DFT results

| Formula | Symmetry | Case | Method | Result | expt. |
|---|---|---|---|---|---|
| BaGe | Cmcm | - | r2SCAN+rVV10 | cell volume per atom 32.4 Å³/atom | volume 32.45 Å³/atom (diffraction) |
| Hf2ZrO (hafnium zirconium oxide) | Cc | (30-1) surface plane | r2SCAN | specific surface energy 2.08 J/m2 | - |
| KSr4Ti2Ta6Ru16Sn8 | I4/mmm | - | r2SCAN+rVV10 | magnetic moment 0.00 μ_B/atom | - |
| YbNiH3 (ytterbium nickel hydride) | Pm-3m | (110) surface plane | RPBE | RPBE adsorption energy of H -0.46 eV | - |
| PbMoO5 (lead molybdenum oxide) | C2/c | - | r2SCAN+U | magnetic moment 0.00 μ_B/atom | - |
| GaSbO4 | I41md | - | r2SCAN | shear modulus 110 GPa; elastic modulus (E) 283 GPa | - |
| Zn2Be2SeS3 | Pmn2_1 | - | HSE06 | calculated minimum vertical gap between the valence and conduction bands 4.21 eV | - |
| K3PtO4 (potassium platinum oxide) | I4/mmm | - | r2SCAN | shear modulus 21 GPa; elastic modulus (E) 54 GPa | - |
| Rb2AgVTe4 (rubidium silver vanadium telluride) | Fddd | neutral v_Ag, at the Ag-rich extreme | r2SCAN+rVV10 | ΔEf 0.69 eV | - |
| intermetallic Ni24Ru3OsZn4 | Amm2 | - | r2SCAN | shear modulus 96 GPa; elastic modulus (E) 249 GPa | - |
| La2Ni3PdSb4 | P4/nmm | neutral Ni vacancy | r2SCAN | vacancy-induced change in total magnetic moment 0.00 μ_B | - |
| intermetallic Ti5Ag4 | P4/nmm | - | r2SCAN | D_calc 7.23 g/cc; energy relative to the most stable decomposition products 0 meV atom⁻¹; cohesive energy (E_coh) 3.93 eV atom⁻¹; N(EF) 0.48 per eV per atom | - |
| LiIn2AsTe2 | I-4m2 | - | r2SCAN+rVV10 | magnetic moment 0.00 μ_B/atom | - |
| Ca2PN3 | Cmce | - | DD-RSH-CAM | calculated difference between the lowest direct and fundamental band gaps (E_dir − Eg) in DD-RSH-CAM 0.04 eV | - |
| Sr4PbO6 | R-3c | (11-20) surface, slab: large | the study of adsorption in HSE06 (starting from r2SCAN's structures) | hybrid-DFT (HSE06) adsorption energy for *H -0.87 eV | - |
| CaLaLuHfO6 | Pc | - | r2SCAN | cell volume per atom 13.7 Å³/atom | - |